Simulation summary

r²SCAN predicts that AgNiMg2 (#123) has a V/N of 15.8 A^3/atom. r²SCAN gives LaNaSe2 (#166) a V/N of 28.6 A^3/atom. HSE predicts that A15 V3Si (uniaxial [111] strain of -0.8%) has a V/N of 12.7 A^3/atom. Experimentally, unstrained V3Si (Pm-3n) has a volume of 13.30 Å³/atom (diffraction). HSE predicts that TiNi2Al3 (P-3m1) has an E_f of -0.54 eV per atom. HSE06+D3(BJ) gives C2ClNO (P-1) (at 3 GPa) a lowest optical-branch frequency at the BZ center (negative for an imaginary mode) of 86.29 cm-1. PET-OMAD-S (machine-learned potential) gives YSc5N6 (#164) a compression modulus of 195 GPa. r²SCAN predicts that Si4GeSn3 (#3) (uniaxial [001] strain of -1.2%) has a V/N of 25.4 A^3/atom. rev-vdW-DF2 predicts that PdTa (#51) has a density of states within about 0.2 eV of the Fermi energy of 0.977 states/eV per atom and a ⟨vF⟩ of 3.563 10⁵ m/s.